First-principles data

| Formula | Space group | Case | observed | Functional | Average volume per atom [Å3/atom] |
|---|---|---|---|---|---|
| AlBNP | P3m1 | - | - | DFT-PBE | 11.6 |
| LiLa4CuO8 | Cmmm | +0.8% uniaxial strain along [100] | unstrained LiLa4CuO8 (Cmmm): volume = 12.96 Å³/atom (diffraction) | PET-MAD-S 1.6 (machine-learned potential) | 12.9 |